DFT results

- Ca<sub>2</sub>FeCo<sub>3</sub>Si<sub>2</sub>P<sub>2</sub> (space group C2): r²SCAN calculated energy gap 0.00 eV
- LuRhPtAu (space group Pmmm): GGA-PBEsol (remark: without LO-TO splitting) top zone-centre optical mode 177 cm⁻¹
- SrCuSeF (space group P4/nmm), uniaxial strain ε = +2% along [110]: GGA-PBEsol calculated E<sub>g</sub> (direct) 1.272 eV [measured: SrCuSeF (P4/nmm): optical gap 2.8 eV (at an unstated temperature, by optical transmission, on a film)]
- wurtzite beryllium monoxide, +2.25% [1-100]/[11-20] shear strain: GGA-PBEsol strain energy per atom 1.691 meV atom⁻¹, shear stress 3.489 GPa
- Hf3MoW2N6 (space group R32): PBEsol+DMFT largest lasting magnetic moment of any d shell in the paramagnetic regime 0.156 μ_B, largest instantaneous d-shell magnetic moment 1.691 μ_B, quasiparticle mass renormalisation 1.043
- TaRuCo (space group P63/mmc), +3% uniaxial strain along [0001]: HSE softest optical mode frequency at q = 0 (negative if unstable) 102.6 cm⁻¹
- Cr2Ir5Au (space group I4/mmm): GGA-PBEsol ΔE<sub>mix</sub> vs. Pm-3m CrIr<sub>3</sub> and Pm-3m CrAu<sub>3</sub> 158.0 meV atom⁻¹, Poisson's ratio from the Hill-averaged bulk and shear moduli 0.250, longitudinal acoustic velocity (polycrystalline average) 5.428 km s⁻¹, isotropic aggregate V<sub>S</sub> 3.135 km s⁻¹, Debye temperature derived from elastic moduli 431.5 K
- Sr<sub>2</sub>MgSe<sub>3</sub> (space group Immm), at the lattice parameters of Ca<sub>2</sub>MgSe<sub>3</sub>: HSE strong-absorption onset (α = 10 μm⁻¹) 3.837 eV, reflectance (589 nm) 17.07 %, index of refraction at 589 nm 2.408, imaginary part of the refractive index at 589 nm 0.000, index of refraction at 193 nm 2.597, imaginary part of the refractive index at 193 nm 1.205
- TaRuAs (space group F-43m): GGA-PBEsol hole effective mass (harmonic mean over directions) 0.624 mₑ, Hill-averaged shear modulus G<sub>H</sub> 70.70 GPa, E<sub>Hill</sub> 190.7 GPa, single-crystal elastic constant C11 283.9 GPa, single-crystal elastic constant C12 173.2 GPa
- Cs<sub>3</sub>Br<sub>2</sub>I (space group P-3m1): GGA-PBEsol static dielectric constant 5.7
- CoNiCu4 (space group P4/mmm): r²SCAN softest optical mode frequency at q = 0 (negative if unstable) 92.34 cm⁻¹
- NaLiNb2O4 (space group P-6m2), 2 + 2 superlattice: GGA-PBEsol formation energy per atom -2.44 eV/atom
- Ta<sub>2</sub>ZrN<sub>3</sub> (space group P6<sub>3</sub>/mmc): GGA-PBEsol softest optical mode frequency at q = 0 (negative if unstable) 68.42 cm⁻¹, ab-plane electron-phonon resistivity at 300 K 17.22 μΩ cm, phonon-induced electrical resistivity in the c direction at 300 K 52.27 μΩ cm, electron-phonon coupling strength λ 0.473, electron mean free path (EMFP) at 300 K 6.921 nm
- Rb<sub>2</sub>VF<sub>4</sub> (space group I4/mmm): WC (remark: doubtful: it includes the strain energy of another functional's geometry) formation energy per atom -2.92 eV/atom
- MoIr (space group P4/mmm): HSE12s softest optical mode frequency at q = 0 (negative if unstable) 143.5 cm⁻¹
- Zr<sub>4</sub>Si<sub>2</sub>CN (space group P-3m1): DFT-LDA cell volume per atom 15.1 Å³ per atom